Computed values

B6 Cu1 Ni5 (Cm, no. 8) | r2SCAN+rVV10 | average volume per atom: 8.7 Å³ per atom
spinel CdIn2O4 (Fd-3m) | LAK (remark: doubtful: it includes the strain energy of another functional's geometry) | enthalpy of formation: -1.86 eV per atom
As4 Sn3 (P$\bar{4}$3m, no. 215) | TPSS | calculated smallest valence-to-conduction band gap at the same k-point: 0.601 eV
Ag1 Ca1 Pd1 Si2 (I$\bar{4}$m2, no. 119) | DFT (PBEsol) | single-crystal elastic constant C33: 177.0 GPa | single-crystal elastic constant C44: 51.53 GPa | direction-averaged Drude plasma frequency: 5.376 eV | intraband plasma energy for polarisation parallel to the basal plane: 4.981 eV | Drude ħω_p (c-axis component): 6.089 eV | orientation-averaged ρλ product: 11.93 10⁻¹⁶ Ω m²
Pt2 Sc1 Zn3 (P6/mmm, no. 191), (0001) plane strained biaxially by -0.5% | r2SCAN+D3(BJ) | average volume per atom: 15.7 Å³ per atom
Bi1 Ca2 In1 S5 (Cmc2$_{1}$, no. 36) | PET-MAD-S 1.6 (machine-learned potential) (remark: without LO-TO splitting) | highest-frequency Γ mode without LO–TO splitting: 372 cm⁻¹
dimolybdenum nitride (Mo$_{2}$N) (Pmmn, no. 59) | MS-B86bl | calculated band gap E$_{g}$: 0.00 eV [observed: Mo2N (phase not stated): band gap 0 eV (a metal, no gap)]
Nb3 Se2 (R$\bar{3}$m, no. 166) | DFT (PBEsol) | average volume per atom: 18.1 Å³ per atom
La1 Pt2 Zn3 (P6/mmm, no. 191) | DFT (PBEsol) | single-crystal elastic constant C33: 223.4 GPa | single-crystal elastic constant C44: 45.86 GPa | direction-averaged Drude plasma frequency: 5.896 eV | intraband plasma energy for polarisation parallel to the basal plane: 4.301 eV | Drude ħω_p (c-axis component): 8.202 eV | orientation-averaged ρλ product: 10.86 10⁻¹⁶ Ω m²
B2 CuPd (Pm-3m) | DFT (PBEsol) | bulk modulus K: 188 GPa
Ag1 Ru2 (I4/mcm, no. 140) | DFT (PBEsol) | ρλ along the c-axis: 11.40 10⁻¹⁶ Ω m²
K6B2Sb3As (P1) | TASK | harmonic average of the effective mass of holes over crystal directions: 1.008 m_e
Pd5Zn2Cu (I4/mmm), on the lattice of Pd5Au2Cu | BEEF-vdW | calculated band gap E$_{g}$: 0.00 eV
Mo1 Ru1 V1 W1 (F$\bar{4}$3m, no. 216) | DFT-LDA (remark: without LO-TO splitting) | highest-frequency Γ mode without LO–TO splitting: 240 cm⁻¹
Cr2 W1 (Fd$\bar{3}$m, no. 227) | HSE06 hybrid DFT | calculated band gap E$_{g}$: 0.00 eV
C1 N3 Nb2 W2 (Amm2, no. 38), in the unit cell of Ta$_{2}$Nb$_{2}$CN$_{3}$ | HSE06 hybrid DFT | calculated band gap E$_{g}$: 0.00 eV
Pt1 V6 W1 (I4/mmm, no. 139) | HSE06 hybrid DFT | electronic density of states near the Fermi level (within about 0.2 eV): 0.418 states/eV per atom | G$_{Hill}$: 89.63 GPa | E$_{VRH}$: 239.9 GPa | single-crystal elastic constant C11: 370.4 GPa | single-crystal elastic constant C12: 215.9 GPa | single-crystal elastic constant C13: 158.4 GPa
Co8 Pd1 (I4/mmm, no. 139), (001) plane strained biaxially by +2% | DFT (PBEsol) (remark: without LO-TO splitting) | highest-frequency Γ mode without LO–TO splitting: 271 cm⁻¹
Al1 Cr1 Ni1 Ti1 (F$\bar{4}$3m, no. 216) | r2SCAN meta-GGA | highest spin magnetic moment among all atomic sites: 3.585 μ_B
ordered Sr$_{0.8}$Ca$_{0.2}$S (I4/mmm, no. 139) | PET-MAD-S 1.6 (machine-learned potential) | enthalpy of formation: -2.49 eV per atom
B1 Rh2 Ru1 Sc1 (P4/mmm, no. 123) | MACE-MPA-0 (machine-learned potential) | frequency of the lowest Γ-point optical mode (negative values denote imaginary frequencies): 109.2 cm⁻¹
Au1 Ba2 In3 (Cm, no. 8), (001) plane strained biaxially by +1.5% | optB86b-vdW | calculated band gap E$_{g}$: 0.00 eV
zinc metal (Zn) (Fm$\bar{3}$m, no. 225) | DFT-LDA | average volume per atom: 12.9 Å³ per atom [observed: Zn (P63/mmc): volume 15.21 Å³/atom (diffraction)]
Sn2WS5Se (P3m1) | r2SCAN+rVV10 | average volume per atom: 21.8 Å³ per atom